Benchmark for LiPr(SO4)2 (P21/c)

Volume. Calculations give 13.12 Å³/atom with r2SCAN meta-GGA. In the lab it is 12.90 Å³/atom (diffraction).